SevenNet-l3i5+D3(BJ) (machine-learned potential) gives LuSc₃C₂F₄ (Cm) a bulk modulus B0 of 79 GPa.

DD-RSH-CAM+SOC predicts that corundum-type In2O3 (R-3c) (-1.5% biaxial strain in the (11-20) plane) has a computed direct gap Eg,dir of 3.880 eV. As measured, unstrained In2O3 (Ia-3) has an optical gap of 3.7 eV (roughly, the onset of strong absorption, above a weak onset, at an unstated temperature).